| formula | symmetry | case | method | remark | result | experiment |
|---|---|---|---|---|---|---|
| Ga3AlP4 | Amm2 | - | PBEsol | - | lattice constant a 3.852 Å; unit-cell edge length b 7.702 Å; cell parameter along the c axis 10.89 Å; calculated density 3.703 g/cc; average nearest-neighbour interatomic distance 2.357 Å; smallest first-neighbour distance of phosphorus 2.356 Å | - |
| ordered Ga0.75Al0.25N | No. 215 | +0.5% [111] uniaxial strain | GFN1-xTB (tight binding) | - | E_strain 0.166 meV per atom; tension-positive uniaxial stress 0.827 GPa | - |
| ZnCd5Te6 | No. 157 | -1% (0001) biaxial strain | r2SCAN | - | cell volume per atom 33.6 Å³ per atom | - |
| ZrTaSiGe | No. 25 | - | r2SCAN | doubtful: it includes the strain energy of another functional's geometry | E_f -0.35 eV/atom | - |
| ordered Al0.75Ga0.25Te | No. 97 | under 3 GPa | TPSS | - | calculated E_gap 0.00 eV | - |
| CuGaSeTe | No. 164 | - | LDA | - | DOS within ~0.2 eV of EF 0.622 states/eV per atom | - |
| NaAgCl2 | No. 164 | - | PBEsol | - | electron effective mass m* 0.40 m0 | - |
| ZrGeTe4 | No. 36 | applied [100]–[001] shear of +0.75% | r2SCAN+D3(BJ) | - | average nearest-neighbour interatomic distance 2.732 Å; smallest first-neighbour distance of germanium 2.681 Å; maximum distance from Ge to its first-shell neighbors 2.855 Å | - |
| ordered Si0.5Ge0.5 | No. 44 | -1% (001) biaxial strain | PBE | - | lowest zone-centre optic mode frequency (negative when imaginary) 54.24 cm⁻¹ | - |
| InGa2P3 | No. 119 | applied [100]–[001] shear of +4.5% | HSE06@PBE | - | calculated lowest direct band-gap energy E_dir 1.864 eV | - |
| Pt3PdGeSi3 | Pm | +1.5% biaxial strain in the (100) plane | revTPSS | - | calculated E_gap 0.00 eV | - |
| Au | Fm-3m | - | PBEsol | - | cell volume per atom 17.0 Å³ per atom | volume = 16.96 Å³/atom (diffraction) |